Computed values

SrCu2Se2 (space group P-3m1), (11-20) surface, 8.2 Å film; r2SCAN; ionization potential: 3.7 eV
(010)-oriented AlAs2Ga2N surface (space group Cm), film thickness 5.6 Å; PBEsol; ionization potential: 5.2 eV
(010)-oriented GeMg2O4 surface (space group Pbam), film thickness 4.5 Å; HISS; ionization potential: 7.5 eV
(001)-oriented MgSnSr surface (space group Pnma), film thickness 13.1 Å; PBEsol; ionization potential: 2.5 eV
(11-20)-oriented CaHPZn surface (space group P63mc), film thickness 7.9 Å; r2SCAN; ionization potential: 4.3 eV
(010)-oriented CuHgIS surface (space group Pna21), film thickness 12.5 Å; r2SCAN; ionization potential: 5.4 eV
(110)-oriented CrF6NaRb2 surface (space group Fm-3m), film thickness 11.9 Å; HSE06; ionization potential: 6.9 eV
Se8SnTi2Zr, sheet; r2SCAN; ionization potential: 5.9 eV
GeP (space group R-3m), sheet, 3-layer; MS1; ionization potential: 5.2 eV
At2CLu2 (space group P-3m1), sheet, 2-layer; HSE06+D3; ionization potential: 4.7 eV
Li4BaBi2 (space group R-3m), (10-10) surface, 7.0 Å film; LDA (remark: doubtful: the cells may differ in a second way, such as a distortion that only some of them made, so their differences needn't come from the stated change); ionization potential: 3.2 eV
(11-20)-oriented Cd2HgSSe2 surface (space group P3m1), film thickness 8.5 Å; PBEsol; ionization potential: 5.6 eV
CuK2O2, (110) film, about 11 Å thick, orientation given in the ordered crystal's axes, with mercury in place of the outermost copper; HSE06; ionization potential: 4.9 eV
wurtzite BP (space group P63mc), (10-10) surface, 11.0 Å film; PBEsol; ionization potential: 5.0 eV
(110)-oriented M-type O4TaY surface, film thickness 9.5 Å; HSE06; ionization potential: 6.2 eV
Al3PAs2 (space group P63mc), (10-10) surface, 3.4 Å film; HSE06; ionization potential: 6.2 eV
Bi2F8Ni, neutral F monovacancy (VF) (next to 1 Ni) in a sheet, supercell of 33 atoms; r²SCAN+rVV10 (remark: doubtful); ionization potential: 5.4 eV
(001)-oriented O4TaTi surface (space group P2/c), film thickness 5.0 Å; r²SCAN+rVV10; ionization potential: 4.2 eV
(110)-oriented CdS2Zn surface (space group Pmc21), film thickness 10.2 Å; LDA; ionization potential: 6.2 eV
(10-10)-oriented Cd3SSe2 surface (space group P63mc), film thickness 11.0 Å; HSE06; ionization potential: 6.2 eV
Mo2Se6V (space group Cm), sheet, 1-layer-thick film; BEEF-vdW; ionization potential: 5.6 eV
Ga8Se5Te3, As substitutional on Se (AsSe) (site 1 of 5) in a sheet, 6.67% As doping; PBEsol (remark: doubtful); ionization potential: 5.5 eV
(110)-oriented Al2GaP3 surface (space group C2221), film thickness 5.2 Å; HISS; ionization potential: 6.5 eV
KIrF6, (11-20) film, about 8 Å thick (on the ordered crystal's own axes), with Cl for the outermost F; HSE06; ionization potential: 8.1 eV
Re2SeTe3 (space group P-1), sheet, 1-layer-thick film; HSE06+D3; ionization potential: 5.2 eV
(11-20)-oriented CsS2Sc surface (space group P63/mmc), film thickness 7.7 Å; r2SCAN; ionization potential: 4.4 eV
(100)-oriented GeSSeSn surface (space group Pmmn), film thickness 4.0 Å; r2SCAN; ionization potential: 5.0 eV
(100)-oriented S3Sr surface (space group Aea2), film thickness 16.9 Å; MS-B86bl (remark: doubtful: this method may have relaxed the cell to another structure than the given one); ionization potential: 4.8 eV
(001)-oriented InScSe3Zn surface (space group P21/m), film thickness 9.7 Å; WC; ionization potential: 5.2 eV
(11-20)-oriented C4HfSi2W surface (space group P3m1), film thickness 8.0 Å; HSE12s+SOC (remark: doubtful: this k-mesh is coarse for a metal); ionization potential: 4.2 eV
ZrSe2 (space group R-3m), sheet, 2 layers; HSE06+D3; ionization potential: 6.2 eV [experiment: ZrSe2 (P-3m1): ionisation energy = 6.12 eV (single crystal, (001) face, photoemission)]
(11-20)-oriented AlH6Nd surface (space group R-3m), film thickness 6.3 Å; r2SCAN; ionization potential: 5.6 eV